formula, symmetry, system, functional, remark, result, measured
Sc2NS, P6_3/mmc, -, DFT (r2SCAN), -, volume per atom 14.4 Å^3/atom, -
vanadium dioxide(R), -, -, DFT-PBEsol, -, volume per atom 9.6 Å^3/atom, volume 9.77 Å³/atom (diffraction)
K4InI3Br2, C2/m, -, SCAN, doubtful: it includes the strain energy of another functional's geometry, E_f -1.67 eV atom⁻¹, -
chalcopyrite copper gallium telluride, -, +1.5% uniaxial strain along [001], hybrid DFT (HSE06), -, frequency of the lowest Γ-point optical mode (negative values denote imaginary frequencies) 58.18 cm⁻¹, -
YAgAs, P-6m2, -, optB88-vdW, -, density of states N(E) averaged over approximately EF ± 0.2 eV 0.594 states/eV per atom; mean Fermi speed 4.252 10⁵ m/s, -
SrNbO2, R-3m, -, hybrid DFT (HSE06), "doubtful: a missing or small moment may come from starting with too little spin, or none", density of states N(E) averaged over approximately EF ± 0.4 eV 0.303 states/eV per atom; highest zone-center phonon frequency of the computed cell 472.8 cm⁻¹, -
Fr2MnI4Cl2, I4/mmm, -, hybrid DFT (HSE06), -, E_f -1.20 eV atom⁻¹, -
KLaTe2, R-3m, -, DFT-PBEsol, -, frequency of the lowest Γ-point optical mode (negative values denote imaginary frequencies) 87.89 cm⁻¹; average κL at 300 K 2.285 W m-1 K-1; 300 K lattice thermal conductivity (LTC) transverse to the c axis 2.749 W m-1 K-1; κph ∥ c at 300 K 1.357 W m-1 K-1; direction-averaged lattice contribution to the thermal conductivity at 300 K with every element isotopically pure 2.319 W m-1 K-1, -